DFT results

Compound, Symmetry, System, Method, Remark, Result, experimental value
Au, -, -, DFT-PBEsol, -, electronic density of states near the Fermi level (within about 0.2 eV) 0.284 states/eV per atom; average Fermi velocity 13.38 10⁵ m/s; melting temperature 1115 K, melting point 1064.4 °C (cubic)
orthorhombic hafnium zirconium oxide (HfZr3O8), "Pmm2, No. 25", "(100) biaxial strain, ε = +1.6%", DFT-PBE, without LO-TO splitting, highest Γ-point phonon frequency 668 cm-1, -
rhombohedral intermetallic CrNi3, "R-3m, No. 166", "(0001) biaxial strain, ε = -2.4%", DFT-PBEsol, -, magnetic moment 0.3 Bohr magnetons per atom, -
chalcopyrite BeSnAs2, I-42d, +1% uniaxial strain along [110], DFT-PBEsol, without LO-TO splitting, highest Γ-point phonon frequency 527 cm-1, -
trigonal CN2SnTi2, "P3m1, No. 156", -, DFT-PBEsol, -, calculated VBM–CBM gap 0.0 eV, -
Ga2PAs, P-4m2, "+1% biaxial strain in the (100) plane, other dimensions held", GFN1-xTB (tight binding), -, "energy relative to the unstrained structure 2.088 meV per atom; average in-plane normal stress (+ tensile, − compressive) 1.424 GPa", -
monoclinic cadmium mercury zinc sulfide (Cd4HgZnS6), "Cm, No. 8", -, GLLB-SC, -, hole effective mass (harmonic mean over directions) 0.356 mₑ, -
CsCl-type CoSi, -, "(111) biaxial strain, ε = +1.2%", PET-OMat-S (machine-learned potential), -, "energy relative to the unstrained structure 2.899 meV per atom; average in-plane normal stress (+ tensile, − compressive) 3.626 GPa", -
rutile VO2, P42/mnm, "+1% biaxial strain in the (001) plane, other dimensions held", PET-OMAD-S (machine-learned potential), -, "energy relative to the unstrained structure 3.172 meV per atom; average in-plane normal stress (+ tensile, − compressive) 5.218 GPa", -
tetragonal intermetallic MnPtNi6, "P4/mmm, No. 123", -, vdW-DF-C09, doubtful: it includes the strain energy of another functional's geometry, enthalpy of formation 0.0 eV per atom, -
gallium phosphide (GaP), -, -, DFT-r2SCAN, -, calculated VBM–CBM gap 1.9 eV, band gap 2.2 eV (surface-barrier photoresponse)
orthorhombic intermetallic MnCoPdNi, "Pmm2, No. 25", "(010) biaxial strain, ε = -1%", DFT-PBEsol, -, a 2.603 Å; unit-cell parameter b 3.604 Å; c-axis lattice parameter 5.147 Å; ρ 9.595 g/cc; average nearest-neighbor distance ⟨d_NN⟩ 2.452 Å; minimum first-shell distance around Mn 2.401 Å, -
orthorhombic iron nickel boride (FeNi3B2), "Fmm2, No. 42", "+1.5% biaxial strain in (100), no Poisson relaxation", DFT-PBEsol, -, electronic density of states near the Fermi level (within about 0.2 eV) 0.811 states/eV per atom; spin polarisation near the Fermi level -32.73 %; largest atomic spin magnetic moment 2.135 μB, -
trigonal MoSeTe, "P-3m1, No. 164", "(0001) biaxial strain, ε = +3%", DFT (LDA), -, "energy relative to the unstrained structure 23.45 meV per atom; average in-plane normal stress (+ tensile, − compressive) 5.487 GPa", -
orthorhombic O2Si, "Ama2, No. 40", -, WC, -, conduction-band effective mass 0.55 mₑ, "O2Si (amorphous): electron mass 0.5 m_e (film, tunnelling effective mass, thermally grown thin oxide, Fowler-Nordheim tunnelling)"
tetragonal intermetallic W2Mo8Ru4Co, "P42/mnm, No. 136", -, DFT-PBE, -, largest atomic spin magnetic moment 0.000 μB, -
cubic indium vanadium oxide (InVO2), "Fd-3m, No. 227", -, PBE+U, -, volume 14 Å³ per atom, -
orthorhombic platinum nickel germanide (PtNiGe), "Amm2, No. 38", -, DFT-r2SCAN, -, electronic density of states near the Fermi level (within about 0.2 eV) 0.259 states/eV per atom, -
aluminum nitride (AlN), -, -, DFT-PBE, -, average high-frequency dielectric constant 4.489; static refractive index n(0) averaged over directions 2.119; birefringence (n_e − n_o) 0.052, "electronic permittivity 4.6, refractive index 2.15 (wurtzite, 300 K, infrared)"
rhombohedral S3Sb2, "R-3m, No. 166", "-1.5% biaxial strain in (0001), no Poisson relaxation", PBE+D3, -, calculated E_g (direct) 0.175 eV, "unstrained S3Sb2 (Pnma): smallest direct gap 1.72 eV (single crystal, optical absorption)"
VTa, P-3m1, -, rSCAN, -, volume 16 Å³ per atom, -
orthorhombic C2GeSn3, "Cmc21, No. 36", -, DFT-PBE, -, enthalpy of formation 0.7 eV per atom, -
orthorhombic lead bromide (PbBr2), "Pnma, No. 62", +2% uniaxial strain parallel to [100], r2SCAN+rVV10, -, "energy relative to the unstrained structure 0.801 meV per atom; uniaxial stress (+ tensile, − compressive) 0.428 GPa", -
trigonal hafnium tin selenide (Hf2SnSe6), "P-3m1, No. 164", -, DFT-HSE06, -, calculated VBM–CBM gap 1.0 eV, -
rhombohedral thallium bismuth telluride (TlBiTe2), "R-3m, No. 166", -, DFT-PBEsol, -, lowest Γ-point phonon frequency excluding acoustic modes (imaginary reported as negative) 53.97 cm-1, -
hexagonal Co3Ge2SiTi3, "P-6, No. 174", -, DFT-PBEsol, -, electronic density of states near the Fermi level (within about 0.2 eV) 0.770 states/eV per atom, -
rhombohedral Cd2GeHfO6, "R3, No. 146", at 4 GPa, DFT-r2SCAN, -, calculated VBM–CBM gap 2.9 eV, -
Ca2LaVO6, P21/c, -, DFT-r2SCAN, -, largest atomic spin magnetic moment 0.000 μB, -
CoPdGe, P4/nmm, -, DFT-r2SCAN, -, calculated VBM–CBM gap 0.0 eV, -
MoO6TeZn, -, "sheet, at the lattice parameters of CdTeMoO6", DFT-r2SCAN, -, IP 8.2 eV, -
EuSnO2Cl2, P4mm, -, DFT-PBEsol, -, largest atomic spin magnetic moment 6.215 μB, -
fcc Ir, Fm-3m, -, DFT (LDA), -, volume 14 Å³ per atom, volume 14.15 Å³/atom (diffraction)